{"compound": "BaCoO3 (barium cobaltate)", "space_group": "Cmc2_1", "expt.": "BaCoO3 (hexagonal, chains of face-sharing CoO6 octahedra, P63/mmc): ordered moment = 0.53 μB (for Co, neutron powder diffraction)", "method": "r²SCAN+U", "largest atom-resolved magnetic moment [Bohr magnetons]": 2.87, "magnetic polarization J [T]": 0.00, "ferromagnetic stabilization energy relative to the lowest competing magnetic order [meV per magnetic atom]": -220.9}
{"compound": "Cr1 Nb1 O6 Sr2", "space_group": "I4/m", "method": "r2SCAN", "largest atom-resolved magnetic moment [Bohr magnetons]": 2.32, "magnetic polarization J [T]": 0.00, "ferromagnetic stabilization energy relative to the lowest competing magnetic order [meV per magnetic atom]": -36}
{"compound": "Y2Cr2O7", "space_group": "I41/a", "method": "HSE06", "largest atom-resolved magnetic moment [Bohr magnetons]": 1.72, "magnetic polarization J [T]": 0.38, "ferromagnetic stabilization energy relative to the lowest competing magnetic order [meV per magnetic atom]": 15}
{"compound": "Ba1 Mn1 S5 Y2", "space_group": "I4/mcm", "method": "r2SCAN", "largest atom-resolved magnetic moment [Bohr magnetons]": 3.99, "magnetic polarization J [T]": 0.00, "ferromagnetic stabilization energy relative to the lowest competing magnetic order [meV per magnetic atom]": -30}
{"compound": "YVO3", "space_group": "Pnma", "expt.": "ordered moment = 1.72 μB (low-temperature perovskite phase (below 75 K), single crystal, for V, neutron diffraction magnetic refinement)", "method": "r²SCAN+rVV10", "largest atom-resolved magnetic moment [Bohr magnetons]": 1.50, "magnetic polarization J [T]": 0.42, "ferromagnetic stabilization energy relative to the lowest competing magnetic order [meV per magnetic atom]": 1}
{"compound": "La1 Ni1 Pt4", "space_group": "P6/mmm", "method": "r2SCAN", "remark": "the magnetic order is undecided", "largest atom-resolved magnetic moment [Bohr magnetons]": 0.41, "magnetic polarization J [T]": 0.05, "magnitude of the spin polarization at the Fermi level [%]": 4, "ferromagnetic stabilization energy relative to the lowest competing magnetic order [meV per magnetic atom]": 3}
{"compound": "Co1 O6 Ru2", "space_group": "P-31m", "method": "r²SCAN+U", "largest atom-resolved magnetic moment [Bohr magnetons]": 2.48, "magnetic polarization J [T]": 0.36, "ferromagnetic stabilization energy relative to the lowest competing magnetic order [meV per magnetic atom]": -125}
{"compound": "MnGa2S4", "space_group": "I-4", "method": "r2SCAN", "largest atom-resolved magnetic moment [Bohr magnetons]": 4.21, "magnetic polarization J [T]": 0.00}
{"compound": "L10 MnIr", "method": "r2SCAN", "largest atom-resolved magnetic moment [Bohr magnetons]": 3.42, "magnetic polarization J [T]": 0.00, "magnitude of the spin polarization at the Fermi level [%]": 0.0, "ferromagnetic stabilization energy relative to the lowest competing magnetic order [meV per magnetic atom]": -184}
{"compound": "PbMnO3 (lead manganite)", "space_group": "Fd-3m", "method": "r²SCAN+rVV10", "largest atom-resolved magnetic moment [Bohr magnetons]": 2.40, "magnetic polarization J [T]": 0.51, "magnitude of the spin polarization at the Fermi level [%]": 89, "ferromagnetic stabilization energy relative to the lowest competing magnetic order [meV per magnetic atom]": 12}
{"compound": "Al3 Fe4 Mn5", "space_group": "C2/m", "method": "r2SCAN", "largest atom-resolved magnetic moment [Bohr magnetons]": 3.53, "magnetic polarization J [T]": 2.01, "magnitude of the spin polarization at the Fermi level [%]": 18}
{"compound": "VO(OH) (vanadium(III) oxyhydroxide)", "space_group": "P2_1/c", "method": "r²SCAN+rVV10", "remark": "the magnetic order is undecided", "largest atom-resolved magnetic moment [Bohr magnetons]": 1.53, "magnetic polarization J [T]": 0.72, "magnitude of the spin polarization at the Fermi level [%]": 100, "ferromagnetic stabilization energy relative to the lowest competing magnetic order [meV per magnetic atom]": 3}
{"compound": "Mo1 Pd6 Ti1", "space_group": "P6_3/mmc", "method": "r2SCAN", "remark": "the magnetic order is undecided", "largest atom-resolved magnetic moment [Bohr magnetons]": 0.76, "magnetic polarization J [T]": 0.00, "magnitude of the spin polarization at the Fermi level [%]": 0.0, "ferromagnetic stabilization energy relative to the lowest competing magnetic order [meV per magnetic atom]": -2.7}
{"compound": "NiMn2O4 (nickel manganite)", "space_group": "Fdd2", "expt.": "NiMn2O4 (phase not stated): saturation moment per atom = 0.05 μB (4.2 K, cation distribution parameter y = 0.74)", "method": "r²SCAN+U", "largest atom-resolved magnetic moment [Bohr magnetons]": 3.32, "magnetic polarization J [T]": 0.00, "ferromagnetic stabilization energy relative to the lowest competing magnetic order [meV per magnetic atom]": -57.5}
{"compound": "Co1 Fr2 O3", "space_group": "C2/m", "method": "r²SCAN+U", "largest atom-resolved magnetic moment [Bohr magnetons]": 2.84, "magnetic polarization J [T]": 0.00, "ferromagnetic stabilization energy relative to the lowest competing magnetic order [meV per magnetic atom]": -75}
{"compound": "Ge1 Mn3 O6", "space_group": "R3", "method": "r²SCAN+U", "largest atom-resolved magnetic moment [Bohr magnetons]": 4.12, "magnetic polarization J [T]": 0.34, "ferromagnetic stabilization energy relative to the lowest competing magnetic order [meV per magnetic atom]": -30}
{"compound": "Cr2 I3 S1", "space_group": "Ima2", "method": "r²SCAN+rVV10", "largest atom-resolved magnetic moment [Bohr magnetons]": 3.26, "magnetic polarization J [T]": 0.49, "magnitude of the spin polarization at the Fermi level [%]": 100, "ferromagnetic stabilization energy relative to the lowest competing magnetic order [meV per magnetic atom]": 27}
{"compound": "CuFeS2 (copper iron disulfide)", "space_group": "Pmc2_1", "expt.": "CuFeS2 (I-42d): ordered moment = 3.85 μB (for Fe)", "method": "r2SCAN", "largest atom-resolved magnetic moment [Bohr magnetons]": 3.36, "magnetic polarization J [T]": 0.00, "ferromagnetic stabilization energy relative to the lowest competing magnetic order [meV per magnetic atom]": -415}
{"compound": "CsMoF4", "space_group": "Immm", "method": "r2SCAN", "largest atom-resolved magnetic moment [Bohr magnetons]": 1.11, "magnetic polarization J [T]": 0.00, "ferromagnetic stabilization energy relative to the lowest competing magnetic order [meV per magnetic atom]": -168.1}
{"compound": "LuFeCo5P4", "space_group": "Amm2", "method": "r2SCAN", "largest atom-resolved magnetic moment [Bohr magnetons]": 0.90, "magnetic polarization J [T]": 0.27, "magnitude of the spin polarization at the Fermi level [%]": 7, "ferromagnetic stabilization energy relative to the lowest competing magnetic order [meV per magnetic atom]": 44}
{"compound": "Bi3 Ti5", "space_group": "P6_3/mcm", "method": "PBEsol", "remark": "the magnetic order is undecided", "largest atom-resolved magnetic moment [Bohr magnetons]": 0.29, "magnetic polarization J [T]": 0.08, "magnitude of the spin polarization at the Fermi level [%]": 15, "ferromagnetic stabilization energy relative to the lowest competing magnetic order [meV per magnetic atom]": 2}
{"compound": "Cu1 I1 Mn1 Se1", "space_group": "P4/nmm", "method": "PBE", "largest atom-resolved magnetic moment [Bohr magnetons]": 3.64, "magnetic polarization J [T]": 0.00, "ferromagnetic stabilization energy relative to the lowest competing magnetic order [meV per magnetic atom]": -645}
{"compound": "Ba3 Fe4 Mo1 O12", "space_group": "C2", "method": "r²SCAN+U", "largest atom-resolved magnetic moment [Bohr magnetons]": 3.65, "magnetic polarization J [T]": 0.00, "ferromagnetic stabilization energy relative to the lowest competing magnetic order [meV per magnetic atom]": -316}
{"compound": "F6 Mo1 Tl1", "space_group": "C2/m", "method": "r²SCAN+U", "remark": "the magnetic order is undecided", "largest atom-resolved magnetic moment [Bohr magnetons]": 0.53, "magnetic polarization J [T]": 0.09, "ferromagnetic stabilization energy relative to the lowest competing magnetic order [meV per magnetic atom]": 0.0}
{"compound": "Ac1 Na1 O6 Re2", "space_group": "Cmcm", "method": "r2SCAN", "largest atom-resolved magnetic moment [Bohr magnetons]": 1.18, "magnetic polarization J [T]": 0.00}
{"compound": "Ag1 Sc1 Se4 V1", "space_group": "Imma", "method": "r²SCAN+rVV10", "largest atom-resolved magnetic moment [Bohr magnetons]": 1.50, "magnetic polarization J [T]": 0.09, "magnitude of the spin polarization at the Fermi level [%]": 52, "ferromagnetic stabilization energy relative to the lowest competing magnetic order [meV per magnetic atom]": 15}
{"compound": "Cr1 Ge1 Ta1", "space_group": "P-62m", "method": "r2SCAN", "largest atom-resolved magnetic moment [Bohr magnetons]": 2.49, "magnetic polarization J [T]": 0.59, "magnitude of the spin polarization at the Fermi level [%]": 54}
{"compound": "Mg4NiO5", "space_group": "R-3m", "method": "r²SCAN+U", "remark": "the magnetic order is undecided", "largest atom-resolved magnetic moment [Bohr magnetons]": 1.69, "magnetic polarization J [T]": 0.25, "ferromagnetic stabilization energy relative to the lowest competing magnetic order [meV per magnetic atom]": 0.0}
{"compound": "CsCuUSe3", "space_group": "Cmcm", "method": "r²SCAN+rVV10", "remark": "the magnetic order is undecided", "largest atom-resolved magnetic moment [Bohr magnetons]": 2.01, "magnetic polarization J [T]": 0.13, "ferromagnetic stabilization energy relative to the lowest competing magnetic order [meV per magnetic atom]": 0.0}
{"compound": "Mn2CoGa", "space_group": "R-3m", "expt.": "Mn2CoGa (F-43m): saturation moment per atom = 0.495 μB (polycrystal, 5 K, SQUID)", "method": "r2SCAN", "largest atom-resolved magnetic moment [Bohr magnetons]": 3.46, "magnetic polarization J [T]": 0.00, "magnitude of the spin polarization at the Fermi level [%]": 0.0, "ferromagnetic stabilization energy relative to the lowest competing magnetic order [meV per magnetic atom]": -92}
{"compound": "Au4 Gd1 Pt1", "space_group": "R3m", "method": "r2SCAN", "largest atom-resolved magnetic moment [Bohr magnetons]": 7.08, "magnetic polarization J [T]": 0.73, "magnitude of the spin polarization at the Fermi level [%]": 28, "ferromagnetic stabilization energy relative to the lowest competing magnetic order [meV per magnetic atom]": 5}
{"compound": "Eu4Bi3", "space_group": "I-43d", "method": "r²SCAN+rVV10", "remark": "the magnetic order is undecided", "largest atom-resolved magnetic moment [Bohr magnetons]": 6.79, "magnetic polarization J [T]": 1.34, "magnitude of the spin polarization at the Fermi level [%]": 94, "ferromagnetic stabilization energy relative to the lowest competing magnetic order [meV per magnetic atom]": 2}